Calculated properties

DFT-PBEsol gives NiP<sub>2</sub>O<sub>6</sub> in P-31m, no. 162 (remark: not the ground state) a theoretical largest gap near E<sub>F</sub> of 2.517 eV. PBE0@PBE predicts that Ge<sub>3</sub>C<sub>5</sub> in P-43m, no. 215 has a theoretical largest gap near E<sub>F</sub> of 2.546 eV and a theoretical HOMO-LUMO gap of 2.546 eV. HSE06@PBE gives N substituting for O (site 5 of 6) in La3YO6 in Cm (8.33% N) a theoretical largest gap near E<sub>F</sub> of 3.311 eV, a theoretical HOMO-LUMO gap of 1.593 eV, a M<sub>tot</sub> per cell of 1 μ_B and a highest spin moment of any atom of 0.238 μ_B. DFT (LDA) predicts that a neutral vacancy on the Zr sublattice in monoclinic ZrO<sub>2</sub> in P2<sub>1</sub>/c, no. 14 (24-atom cell) has a theoretical largest gap near E<sub>F</sub> of 3.215 eV and a theoretical HOMO-LUMO gap of 0.000 eV. When undoped ZrO2 (P21/c) is measured, the band gap is 5.5 eV.